Calculations on face-centered cubic aluminum (ε_[111] = +1%, uniaxial) with DFT-r2SCAN yield a mean density of states in a window of roughly ±0.2 eV centred on E<sub>F</sub> of 0.365 states/eV per atom and a mean Fermi speed of 15.53 10⁵ m/s. With DFT-PBE, we obtain for matlockite PbFCl (under 2 GPa pressure) a calculated bandgap of 3.49 eV. Experimentally, PbFCl (P4/nmm) at ambient pressure has a band gap of 5.2 eV (single crystal, reflection spectroscopy). With PET-OMAD-S (machine-learned potential), we obtain for hexagonal close-packed niobium a volume per atom of 18.1 Å³/atom. In experiments on Nb (Im-3m), the volume is 18.56 Å³/atom (diffraction). Calculations on cubic Na<sub>2</sub>InSn in F-43m with DFT-PBEsol yield a density ρ of 4.520 g/cm3, a mean nearest-neighbour distance of 3.219 Å, an a-axis lattice constant of 7.433 Å and an average Sn-site bond length (8 nearest neighbors) of 3.219 Å. With DFT-PBEsol, we obtain for rhombohedral PbSnSTe in R3m an a-axis lattice constant of 4.300 Å, a unit-cell parameter c of 20.98 Å, a density ρ of 7.199 g/cm3 and a mean nearest-neighbour distance of 2.968 Å. Calculations on monoclinic SnSiO<sub>4</sub> in C2 (+2.4% equibiaxial strain in (010)) with PBE+D3(BJ) yield a calculated bandgap of 2.01 eV. With DFT-PBE, we obtain for a sheet of SnSe2 (on the lattice of SnS2) a lowest q = 0 optical phonon frequency ν<sub>opt</sub> (minus sign if imaginary) of 108.7 cm^-1. Calculations on La2AgZn in P4/mmm with BLYP yield a volume per atom of 28.6 Å³/atom. Calculations on Heusler MnRh2Sn in Fm-3m with LAK yield a magnetic moment of 1.26 Bohr magnetons per atom. As measured, it has a saturation moment per atom of 0.775 μB (L21, spontaneous magnetisation at 4.2 or 5 K). With DFT-r2SCAN, we obtain for rocksalt lanthanum monosulfide in Fm-3m a mean density of states in a window of roughly ±0.2 eV centred on E<sub>F</sub> of 0.554 states/eV per atom and a mean Fermi speed of 7.238 10⁵ m/s. Calculations on tetragonal TaNiAl<sub>2</sub> in I4/mmm with MACE-MPA-0 (machine-learned potential) (remark: doubtful: it relaxed to a cell whose proportions differ from the given one's by over 8%) yield a lowest q = 0 optical phonon frequency ν<sub>opt</sub> (minus sign if imaginary) of 111.6 cm^-1. With DFT-PBEsol, we obtain for monoclinic HfSi<sub>5</sub>C<sub>3</sub>Ge<sub>3</sub> in Pm a heat of formation of 0.20 eV/atom. With DFT-PBE, we obtain for monoclinic FeCoGeSi in P2<sub>1</sub> (+0.5% equibiaxial strain in (001)) a highest spin magnetic moment among all atomic sites of 0.786 μB, an elastic strain energy of 0.565 meV atom⁻¹ and an average in-plane stress (tensile positive) of 1.570 GPa. With SevenNet-l3i5 (machine-learned potential), we obtain for tetragonal InLiO in P4/mmm (remark: without LO-TO splitting) a highest-frequency Γ mode without LO–TO splitting of 395 cm^-1. Calculations on lonsdaleite (carbon) (-2% equibiaxial strain in (0001)) with DFT-PBEsol yield a CBM effective mass of 0.37 m₀. In the lab, unstrained C (diamond, Fd-3m) shows an electron mass of 0.386 m_e (single crystal, conductivity, time-resolved cyclotron resonance). With DFT-PBEsol, we obtain for cubic iron monosilicide in F-43m a volume per atom of 16.6 Å³/atom.